Computed values

NiPtTe4 (C2/m)
functional: optB88-vdW
electronic DOS in a window of about ±0.2 eV centered on the Fermi energy: 0.526 states/eV per atom
shear modulus (VRH average): 24.34 GPa
Young's modulus (Voigt–Reuss–Hill average): 62.48 GPa
Poisson's ratio (Hill): 0.283

AgAuTi4 (P4/mmm)
functional: PBEsol+DMFT
largest long-lived d-shell local moment in the paramagnetic state: 0.132 μB
maximum instantaneous local moment of a d shell: 1.678 μB
quasiparticle mass enhancement: 1.171

Au5Mn (P-62m), at p = 9 GPa
functional: PBEsol+SOC
magnetic moment: 0.7 μB per atom

ZnS (P3m1)
functional: GGA-PBEsol
computed Eg^dir: 2.098 eV
observed: ZnS (sphalerite, F-43m): band gap 3.6 eV (at Γ)

MnGaSn (I4mm), +1.5% biaxial strain in the (001) plane, other dimensions held
functional: HISS
magnetic moment: 0.0 μB per atom

ordered Sc2Hf0.5Ti0.5In3 (I4/mmm), ε_biax = +2.25% in the (001) plane
functional: PET-OMat-S (machine-learned potential)
remark: without LO-TO splitting
maximum zone-center phonon frequency (no LO-TO splitting): 224 cm^-1

HfNbC2 (P-6m2)
functional: r²SCAN
resistivity ρ at 300 K: 19 uOhm cm

BiCsLi2 (Pmmn)
functional: r²SCAN
crystal density: 4.371 g/cm^3
mean nearest-neighbor separation: 3.077 Å
lattice parameter along the a axis: 4.916 Å
lattice constant b: 7.659 Å
c lattice constant: 7.179 Å
mean bond length between the Li site and its 6 nearest neighbours: 2.874 Å

H5I2N (Imm2)
functional: HSE06+D3
computed Eg^dir: 4.678 eV

O8PbSi2Sn (Cmmm)
functional: r²SCAN
E_form: -2.0 eV atom⁻¹

bct Si (I4/mmm)
functional: SCC-DFTB (tight binding)
V/N: 22 Å^3/atom
observed: Si (Fd-3m): volume 20.02 Å³/atom (298 K, diffraction)

Al3CuRu2 (P4/mmm)
functional: WC
V/N: 13 Å^3/atom

ordered Mg0.75Zn1.25Ge (P-43m)
functional: WC
E_form: -0.1 eV atom⁻¹

MoNTa (P4/nmm), fixed ZrTaN cell
functional: HSE
computed E_gap: 0.0 eV

B3In2P2Sb3 (Imm2)
functional: LDA
computed E_gap: 0.0 eV

CaNiF6 (R-3)
functional: RPA@r²SCAN
remark: doubtful: it includes the strain energy of another functional's geometry
E_form: -2.5 eV atom⁻¹